DFT results

Q: What does SevenNet-0 (machine-learned potential) give for bismuth indate (BiInO$_3$) (Pnma)?
A: The V/N is 14.3 A^3/atom.
When it is measured, the volume is 13.99 Å³/atom (diffraction).

Q: What does DFT (LDA) give for CuZn3Ga (Cmcm)?
A: The V/N is 13.7 A^3/atom.

Q: What does SevenNet-0+D3(BJ) (machine-learned potential) give for Sb2OSSe (C2/m)?
A: The V/N is 22.1 A^3/atom.

Task: estimate the SevenNet-0 (machine-learned potential) result for Nb$_3$Ti$_2$N$_5$ (I4/mmm).
Answer: V/N 10.5 A^3/atom

Q: What does PET-OMAD-S (machine-learned potential) give for perovskite YGaO3 (Pnma)?
A: The V/N is 10.9 A^3/atom.

Q: What does rigid-ion Morse (force field) give for titanium orthosilicate (TiSiO$_4$) (P6$_3$mc)?
A: The V/N is 20.0 A^3/atom.

Task: estimate the hybrid DFT (HSE06) result for Pt$_3$IrNb$_4$Ca$_2$ (Amm2) (remark: doubtful: it relaxed to a cell whose proportions differ from the given one's by over 8%).
Answer: V/N 21.0 A^3/atom

Task: estimate the MACE-MPA-0 (machine-learned potential) result for Al$_5$NiCo (Cm).
Answer: V/N 14.0 A^3/atom

Q: What does r2SCAN+D3(BJ) give for ordered PtTe$_{0.125}$Se$_{0.875}$ (R3m)?
A: The V/N is 20.0 A^3/atom.

Q: What does DFT (LDA) give for Ag$_3$Cu$_2$Rh$_4$ (Immm)?
A: The V/N is 13.8 A^3/atom.

Task: estimate the r2SCAN+D3(BJ) result for ordered ZrSnS$_{3.5}$Se$_{0.5}$ (Pm).
Answer: V/N 23.5 A^3/atom

Task: estimate the DFT-PBEsol result for ordered Ta$_{0.5}$Nb$_{0.5}$W$_{0.5}$Mo$_{0.5}$ (F$\bar{4}$3m).
Answer: V/N 16.4 A^3/atom

Q: What does DFT (r2SCAN) give for Nb$_3$CN$_2$ (Immm)?
A: The V/N is 11.0 A^3/atom.

Task: estimate the DFT-PBEsol result for PdHfSi (Pnma).
Answer: V/N 15.7 A^3/atom
When PdHfSi (Pnma) is measured, the volume is 16.05 Å³/atom (diffraction).

Task: estimate the hybrid DFT (HSE06) result for GaRb$_4$I$_5$ (I4).
Answer: V/N 49.2 A^3/atom

Task: estimate the hybrid DFT (HSE06) result for La2YGa3N6 (C2).
Answer: V/N 14.6 A^3/atom

Task: estimate the PET-OMat-S (machine-learned potential) result for ordered CsCaAs$_{0.25}$P$_{0.25}$Sb$_{0.5}$ (I4mm).
Answer: V/N 40.5 A^3/atom

Q: What does DFT (r2SCAN) give for CuSrGe$_3$ (Fmm2)?
A: The V/N is 20.0 A^3/atom.

Task: estimate the PET-OMat-S (machine-learned potential) result for CoCs$_2$S$_2$F (P$\bar{3}$m1).
Answer: V/N 22.7 A^3/atom

Task: estimate the DFT (r2SCAN) result for ordered Ba$_2$VSe$_{2.5}$S$_{1.5}$ (P1).
Answer: V/N 29.9 A^3/atom

Task: estimate the DFT-PBEsol result for Ga$_3$Al$_3$PAs$_5$ (R3).
Answer: V/N 22.4 A^3/atom

Task: estimate the SG4 result for SnPbSTe (Pmm2).
Answer: V/N 28.1 A^3/atom

Q: What does r2SCAN+D3(BJ)-ATM give for Ga$_2$ZnMgSr (I$\bar{4}$m2)?
A: The V/N is 21.5 A^3/atom.

Task: estimate the PET-OMat-S (machine-learned potential) result for schreibersite (NiFe$_2$P).
Answer: V/N 11.0 A^3/atom